| formula | symmetry | system | functional | remark | result | measured |
|---|---|---|---|---|---|---|
| RbCuO | I4/mmm, No. 139 | - | PW91 | - | cell volume per atom 22.7 A^3/atom | volume 22.04 Å³/atom (diffraction) |
| tungsten(VI) sulfide (WS3) | P-42_1m, No. 113 | - | LDA | - | theoretical minimum direct band gap 1.147 eV | - |
| ordered PbGe0.5Si0.5O4 | Cmm2, No. 35 | - | GGA-PBEsol | - | lattice parameter a 6.533 Å; lattice parameter b 6.560 Å; c 6.244 Å; ρ 7.981 g/cm³; mean nearest-neighbour distance 1.892 Å; minimum first-shell distance around Ge 1.902 Å | - |
| NaZn2Ge2 | I4/mmm | -1% uniaxial strain along [001] | PBE+D3(BJ) | - | cell volume per atom 18.9 A^3/atom | - |
| VB | Fm-3m | -2.25% uniaxial strain along [110] | AM05 | - | DOS at the Fermi level 0.261 states/eV per atom; average vF 4.462 10⁵ m/s | - |
| LaIr3Si2 | P6/mmm, No. 191 | - | PET-MAD-S 1.6 (machine-learned potential) | - | formation energy from the elements -1.02 eV atom⁻¹ | - |
| calcium metaplumbate (CaPbO3) | I4/mcm, No. 140 | - | r²SCAN | - | ρ 6.949 g/cm³; mean nearest-neighbour distance 2.212 Å; lattice parameter a 5.771 Å; c 8.476 Å; average of the 8 shortest interatomic distances from the Ca site 2.696 Å | - |
| ZrAgZnC2 | I-4m2 | -2.4% biaxial strain in the (001) plane | PET-OMAD-S (machine-learned potential) | without LO-TO splitting | highest optical phonon frequency at Γ 659 cm-1 | - |